## GaHfZn2 in P4/mmm, (1 1 1) surface plane
r²SCAN+rVV10 results
work function: 4.4 eV

## Pu2AlSi2 in Immm, (121) surface
r2SCAN results
work function: 3.4 eV

## aluminum, (1 1 0) surface plane
r2SCAN results
work function: 4.0 eV
measured: work function = 4.28 eV (fcc, (110) face)

## Y2CuGe3 in P6/mmm, (20-21) surface
r²SCAN+rVV10 results
work function: 4.0 eV

## Ti7W8 in P42/mnm, (1 1 0) surface plane
r2SCAN results
work function: 4.1 eV

## Co3Ni2Y in Cmmm, (2 0 1) surface plane
r2SCAN results
work function: 4.1 eV

## PtZnGe in Pnma, (112) surface
r2SCAN results
work function: 4.6 eV

## Au2Se2Te in C2/m, (1 1 0) surface plane
r²SCAN+rVV10 results
work function: 4.8 eV

## A15 AuZr3, (2 2 1) surface plane
r²SCAN+rVV10 results
work function: 3.6 eV

## Fe8Co2Si in C2/m, (112) surface
r2SCAN results
work function: 4.8 eV

## Zr3SnC in Cmcm, (010) surface
r2SCAN results
work function: 4.7 eV

## In2IrPr in Cmcm, (1 3 0) surface plane
r2SCAN results
work function: 3.8 eV

## NiAs-type scandium monotelluride, (10-12) surface plane
r²SCAN+rVV10 results
work function: 3.2 eV

## Ba3CaIr2O9 in P-3m1, (0001) surface
r2SCAN results
work function: 1.9 eV

## Cu5Sn in C2/m, (310) surface
r2SCAN results
work function: 4.7 eV

## GaIn2Na in P4/mmm, (1 1 2) surface plane
PBEsol results
work function: 3.3 eV

## As2Pt2Sr in P21/c, (1 0 -2) surface plane
r²SCAN+rVV10 results
work function: 4.5 eV

## AlHf2Nb in Cmcm, (1 1 1) surface plane
r2SCAN results
work function: 3.7 eV

## Ga3Mg3Zn in C2/m, (0 0 1) surface plane
PBEsol results
work function: 4.0 eV

## CrRu3 in P63/mmc, (20-21) surface plane
r2SCAN results
work function: 4.7 eV

## MoAl5 in R-3c, (10-14) surface
r2SCAN results
work function: 4.4 eV

## BaLi2Pb3 in P6/mmm, (11-21) surface plane
PBEsol results
work function: 3.5 eV

## Sc4HfN5 in I4/mmm, (110) surface
r2SCAN results
work function: 2.3 eV

## Mn8Co in I4/mmm, (001) surface
r2SCAN results
work function: 3.6 eV

## L10-ordered GaMn, (1 0 1) surface plane
r2SCAN results
work function: 4.5 eV

## As2NbNi in Pnma, (0 0 1) surface plane, non-spin-polarized
r2SCAN results
work function: 5.0 eV

## Ag2LiMg2 in Cmcm, (1 0 1) surface plane
r2SCAN results
work function: 3.4 eV

## 1T-tungsten disulphide, (0001) surface plane
r²SCAN+rVV10 results
work function: 5.1 eV
measured: WS2 (phase not stated): work function = 4.54 eV (effective work function of 2D material layer, surface not stated clean, KPFM)

## Cu2GaY3 in P-3m1, (11-20) surface plane
r2SCAN results
work function: 3.5 eV

## LaPd5 in P6/mmm, (11-20) surface plane
PBEsol results
work function: 4.4 eV

## LaMn4Si4Y in P4/mmm, (1 0 4) surface plane
r2SCAN results
work function: 3.6 eV

## NbSnTi2 in Fm-3m, (1 1 1) surface plane
r2SCAN results
work function: 4.2 eV